Calculated properties

Task: estimate the HSE06 result for Cu2HgGeSeS3 in Cm.
Answer: calculated least direct gap 0.94 eV and calculated band gap with spin-orbit coupling 0.93 eV

Q: What does HSE06 give for monoclinic SrCaAl4O8 in P21?
A: The calculated least direct gap is 6.05 eV.

In the lab, Ag2HgSnS4 (orthorhombic) shows a band gap of 1.38 eV (298 K) and a density of 5.774 g/cm³ (calculated from lattice parameters, X-ray). In the lab, Ag2HgSnS4 (wurtzite-stannite, Pmn21) shows a band gap of 1.32 eV.
Task: estimate the HSE06+D3 result for Ag2HgSnS4 in I-42m.
Answer: calculated least direct gap 1.05 eV, calculated band gap with spin-orbit coupling 1.02 eV, density 5.79 g/cm³ and energy above competing phases -6 meV/atom

Q: What does HSE06 give for orthorhombic CuHg2BS4 in Pmn21?
A: The calculated least direct gap is 1.47 eV and the calculated band gap with spin-orbit coupling is 1.47 eV.

Task: estimate the HSE06 result for Mg4MnTe4Se in I-4.
Answer: calculated least direct gap 3.20 eV and calculated band gap with spin-orbit coupling 3.01 eV

Q: What does HSE06 give for Mg2MnWO6 in R3?
A: The calculated least direct gap is 3.05 eV and the calculated band gap with spin-orbit coupling is 2.92 eV.

Q: What does HSE06+D3 give for trigonal Cd2ZnO3 in P-3m1?
A: The calculated least direct gap is 1.72 eV, the calculated band gap with spin-orbit coupling is 1.35 eV, the density is 8.10 g/cm³ and the energy above competing phases is 63 meV/atom.

Task: estimate the HSE06 result for Y2Mo4O15 in P21/c.
Answer: calculated least direct gap 5.04 eV, density 3.91 g/cm³ and energy above competing phases 14 meV/atom

Task: estimate the HSE06 result for orthorhombic KMg4(PO4)3 in Pnnm.
Answer: calculated least direct gap 7.00 eV

Q: What does HSE06 give for monoclinic potassium gallium sulfate in C2/m?
A: The calculated least direct gap is 6.88 eV.

Q: What does HSE06 give for AgCTeO3F3 in R-3?
A: The calculated least direct gap is 2.10 eV and the calculated band gap with spin-orbit coupling is 1.92 eV.

As measured, InAs (F-43m) has a band gap of 0.36 eV (sphalerite, at Γ) and a band gap of 0.36 eV (cubic, 300 K).
Q: What does HSE06 give for zinc-blende InAs in F-43m?
A: The calculated least direct gap is 0.42 eV and the calculated band gap with spin-orbit coupling is 0.30 eV.

In the lab, CdS0.8Te0.2 (alloy, wurtzite, P63mc) shows an optical gap of 2.0 eV (film, direct allowed transition, optical transmission).
Task: estimate the HSE06 result for monoclinic Cd5TeS4 in Cm.
Answer: calculated least direct gap 1.26 eV, calculated band gap with spin-orbit coupling 1.19 eV, density 4.98 g/cm³ and energy above competing phases 27 meV/atom

Q: What does HSE06 give for SrGa2(SeO3)4 in P-1 (no spin)?
A: The calculated least direct gap is 5.84 eV and the density is 4.61 g/cm³.

When BiO2 (C2/c) is measured, the optical gap is 2.0 eV (monoclinic, powder, UV-Vis diffuse reflectance).
Task: estimate the HSE06 result for monoclinic bismuth dioxide in C2/c.
Answer: calculated least direct gap 2.42 eV

Q: What does HSE06 give for monoclinic Li4Cr3Ti3V2O16 in Cm?
A: The calculated least direct gap is 2.09 eV.

Q: What does HSE06 give for orthorhombic HgGaSbTe in Pmn21?
A: The calculated least direct gap is 0.39 eV.

Task: estimate the HSE06 result for rhombohedral cadmium cyanamide in R-3m.
Answer: calculated least direct gap 3.68 eV, density 4.75 g/cm³ and energy above competing phases 99 meV/atom

Task: estimate the HSE06 result for tetragonal CuBe2GaTe4 in I-4.
Answer: calculated least direct gap 1.84 eV

Task: estimate the HSE06 result for monoclinic Sr5Ge2N6 in C2/c.
Answer: calculated least direct gap 2.66 eV, calculated band gap with spin-orbit coupling 2.54 eV, density 4.90 g/cm³ and energy above competing phases -33 meV/atom

In the lab, Ga3AlN4 (alloy, P63mc) shows a band gap of 3.95 eV (film, 106 nm, 300 K, spectroscopic ellipsometry).
Task: estimate the HSE06 result for monoclinic Ga3AlN4 in Pm.
Answer: calculated least direct gap 3.72 eV

Q: What does HSE06 give for alacranite (As8S9) in P2/c?
A: The calculated least direct gap is 2.40 eV and the calculated band gap with spin-orbit coupling is 2.40 eV.

Task: estimate the HSE06 result for hexagonal K5AuP2 in P63/mmc.
Answer: calculated least direct gap 1.30 eV and calculated band gap with spin-orbit coupling 1.24 eV

Measurements on Na2TiGeO5 (P4/nmm) find a density of 3.56 g/cm³ (single crystal, X-ray density, X-ray diffraction).
Task: estimate the HSE06 result for natisite-type Na2TiGeO5.
Answer: calculated least direct gap 5.56 eV, calculated band gap with spin-orbit coupling 5.37 eV, density 3.59 g/cm³ and energy above competing phases -19 meV/atom

Task: estimate the HSE06 result for tetragonal MgBeTe2 in I-42d.
Answer: calculated least direct gap 2.86 eV

When ZnSiP2 (I-42d) is measured, the smallest direct gap is 2.98 eV (chalcopyrite, A transition, pseudodirect material).
Q: What does r²SCAN+rVV10 give for chalcopyrite zinc silicon phosphide in I-42d?
A: The calculated least direct gap is 1.49 eV.

Task: estimate the r²SCAN+rVV10 result for tetragonal Ca3SnSe4 in P4/mmm.
Answer: calculated least direct gap 0.49 eV

Q: What does HSE06 give for rhombohedral K2Sn(SO4)2 in R-3m?
A: The calculated least direct gap is 5.43 eV and the calculated band gap with spin-orbit coupling is 5.17 eV.

Q: What does HSE06 give for rhombohedral aluminum monoselenide in R3m?
A: The calculated least direct gap is 3.32 eV, the calculated band gap with spin-orbit coupling is 2.40 eV, the density is 3.14 g/cm³ and the energy above competing phases is -11 meV/atom.

Task: estimate the HSE06 result for monoclinic Mg2Ta2O7 in P21/c.
Answer: calculated least direct gap 6.04 eV

In the lab, ZnTa2O6 (Pbcn) shows a band gap of 4.36 eV.
Task: estimate the HSE06 result for tri-α-PbO2-type zinc tantalate.
Answer: calculated least direct gap 4.78 eV, calculated band gap with spin-orbit coupling 4.67 eV, density 8.50 g/cm³ and energy above competing phases -5 meV/atom

Task: estimate the HSE06 result for O3-sodium cobalt oxide in R-3m.
Answer: calculated least direct gap 4.23 eV